Ni2SnAs (P-6m2) | r²SCAN | computed E_gap: 0.00 eV
PtGa2Se4 (I4/m) | DD-r2SCANH with spin-orbit coupling | computed E_gap: 2.68 eV
rhombohedral silicon oxide phosphate (R-3, no. 148) | HSE06 | computed E_gap: 7.85 eV
tetragonal Sr4PbO5 (I4/m, no. 87) | HSE06 | computed E_gap: 3.46 eV
orthorhombic InSn8 (Imma, no. 74) | HSE06 | computed E_gap: 0.62 eV
trigonal LaNiF7 (P312, no. 149) | r2SCAN+U | computed E_gap: 2.63 eV
TlBO3 (R-3c) | HSE06 | computed E_gap: 2.30 eV
NaSrLaBr6 (P3) | r²SCAN | computed E_gap: 3.57 eV
NaLuO2 (R-3m) | r2SCAN+rVV10 | computed E_gap: 4.43 eV
CaRe2P2 (I4/mmm) | r²SCAN | computed E_gap: 0.00 eV
tetragonal CsTlI2 (P4/mmm, no. 123) | G0W0 with spin-orbit coupling | computed E_gap: 3.88 eV
hexagonal Sr3GaN3 (P63/m, no. 176) | r2SCAN+rVV10 | computed E_gap: 0.84 eV
triclinic Li3FeMoO5 (P1, no. 1) | r²SCAN | computed E_gap: 0.95 eV
monoclinic RbAuBr2Cl (C2/m, no. 12) | r2SCAN+rVV10 | computed E_gap: 0.41 eV
rhombohedral CaPb2WO6 (R3, no. 146) | G0W0 with spin-orbit coupling | computed E_gap: 3.71 eV
Ho2ZnTiO6 (P21/c) | HSE06 (remark: 4f levels left out) | computed E_gap: 4.81 eV
trigonal MgHg2Se3 (P3m1, no. 156) | optB86b-vdW | computed E_gap: 0.00 eV
rhombohedral PbBi2CdO6 (R3, no. 146) | DD-r2SCANH with spin-orbit coupling | computed E_gap: 2.98 eV
monoclinic Li4ScTaN4 (P2/m, no. 10) | HSE06 | computed E_gap: 2.13 eV
rhombohedral Nb4ZnC3 (R-3m, no. 166) | r²SCAN | computed E_gap: 0.00 eV
MgIn2S4 (Imma) | HSE06 | computed E_gap: 2.04 eV
hexagonal WMo2Se4S2 (P-6m2, no. 187) | HSE06 | computed E_gap: 1.14 eV
K3VO4 (Pmn21) | HSE06 | computed E_gap: 5.36 eV
tetragonal BaPb2F6 (I4/mmm, no. 139) | HSE06 | computed E_gap: 5.39 eV
monoclinic ordered Cs0.5Li0.5N3 (P21/c, no. 14) | HSE06 | computed E_gap: 5.85 eV
tetragonal SrNi2Si2 (I4/mmm, no. 139) | r²SCAN | computed E_gap: 0.00 eV
Zn3WN4 (P-43m) | LDA | computed E_gap: 1.89 eV [experimental value: Zn3WN4 (Pmn21): band gap = 4.0 eV (powder, diffuse reflectance)]
triclinic KBa4Nb3S12 (P-1, no. 2) | r2SCAN+rVV10 | computed E_gap: 2.66 eV
trigonal GaSnSbO6 (P312, no. 149) | HSE06 | computed E_gap: 2.89 eV
IO2F (P212121) | r2SCAN+rVV10 | computed E_gap: 3.40 eV
tetragonal PtBeSi (I-42d, no. 122) | r²SCAN | computed E_gap: 0.00 eV
monoclinic sodium magnesium orthophosphate (P21/c, no. 14) | HSE06 | computed E_gap: 6.55 eV